Simulation summary

We ran r2SCAN on K4ZnP2 (R-3m) and found that its cell volume per atom is 34.1 Å^3/atom. When it is measured, the volume is 34.53 Å³/atom (diffraction).
We ran SevenNet-0+D3(BJ) (machine-learned potential) on indium monotelluride (InTe) (P-6m2, No. 187) (remark: without LO-TO splitting) and found that its highest Γ-point phonon frequency is 206 1/cm.
We ran LDA on InGa2AsSb2 (I-4m2, No. 119) and found that its cell volume per atom is 27.8 Å^3/atom.
When strontium cadmium rhenium oxide (Sr2CdReO6) (Fm-3m, No. 225) is calculated with SevenNet-l3i5 (machine-learned potential), the bulk modulus B is 126 GPa.
When antifluorite magnesium stannide (Fm-3m, No. 225) is calculated with PET-OMAD-S (machine-learned potential) (remark: without LO-TO splitting), the highest Γ-point phonon frequency is 210 1/cm. In experiments on Mg2Sn (Fm-3m), the highest zone-centre phonon is 221 cm⁻¹ (antifluorite, ceramic, 300 K, Raman spectroscopy).
We ran B3LYP on spinel tin nitride and found that its computed E_g is 2.00 eV. When it is measured, the band gap is 1.6 eV (powder, soft X-ray absorption and emission spectroscopy).
When Fe2CoMo3O12 (Cmm2) is calculated with PBE+U, the formation enthalpy is -1.85 eV atom⁻¹.
When indium scandium aluminum oxide (In2ScAlO6) (P4/mmm, No. 123) is calculated with PW91, the mean density of states in a window of roughly ±0.2 eV centred on E_F is 0.356 states/eV per atom.
When WMoS2Se2 (P3m1, No. 156) (biaxially strained by +2% in the (0001) plane, cell otherwise fixed) is calculated with HSE06@PBE, the computed smallest direct gap is 1.434 eV. Measurements on WMoS2Se2 (alloy, P63/mmc) find an optical gap of 1.74 eV (nanostructure, UV-Vis absorbance).
When a sheet of WNbS2Te2 is calculated with PBE, the average nearest-neighbor distance is 2.539 Å, the thickness t measured between outermost atomic centres is 3.384 Å, the length of lattice vector a is 3.463 Å, the b-axis length is 6.006 Å and the mean distance between the niobium site and the 6 closest atoms is 2.634 Å.
When H2Sb2HfO6 (P-3m1, No. 164) (at 3 gigapascals) is calculated with LDA, the computed smallest direct gap is 3.123 eV.
We ran rev-vdW-DF2 on bcc cobalt and found that its mean density of states in a window of roughly ±0.2 eV centred on E_F is 1.526 states/eV per atom, its mean carrier speed at the Fermi energy is 3.069 10⁵ m/s, its spin polarisation of the electronic states near the Fermi level is -81.53 % and its maximum site-projected spin moment is 1.694 μ_B. Measurements on Co (Im-3m) find an ordered moment of 1.7 μB (film, for Co).
We ran r2SCAN on SnSi2C3 (P63mc, No. 186) and found that its CBM effective mass is 0.62 mₑ.
When intermetallic Er2CuAl3 (R-3m, No. 166) (under uniaxial strain of +1.6% in the [0001] direction) is calculated with LDA, the magnetization M is 0.81 μB per atom.
When ordered Mg0.5Zn0.5O (P-4m2, No. 115) (biaxially strained by +1% in the (001) plane, cell otherwise fixed) is calculated with LDA, the energy relative to the unstrained structure is 2.148 meV/atom and the average in-plane stress (tensile positive) is 2.901 GPa.
When InAl2GaO6 (R3) (+3% biaxial strain in the (0001) plane) is calculated with BLYP+D3(BJ) (remark: doubtful), the orientationally averaged effective hole mass (harmonic average) is 2.009 mₑ.